BaCuP2O7 (P-1): theory against experiment

Volume
- lab: 12.84 Å³/atom (diffraction)
- calculated, r²SCAN: 12.97 Å³/atom
- calculated, r2SCAN+U: 12.97 Å³/atom